DFT results

Within rev-vdW-DF2, HgSSe4 (Pmn21) is found to have a cell volume per atom of 32.1 Å³ per atom.
Within GFN1-xTB (tight binding), tetragonal Ge₂SiC (P-4m2) ((100) plane strained biaxially by +2%) is found to have a cell volume per atom of 18.4 Å³ per atom.
Within PET-OMAD-S (machine-learned potential), rhombohedral zinc germanium arsenide (ZnGeAs₂) (R3m) is found to have a cell volume per atom of 22.6 Å³ per atom. As measured, ZnGeAs2 (I-42d) has a volume of 22.40 Å³/atom (diffraction).
tetragonal CoCuAl₂ (P4/mmm) (P = 6 GPa) was studied in GGA-PBE, where its cell volume per atom equals 12.0 Å³ per atom.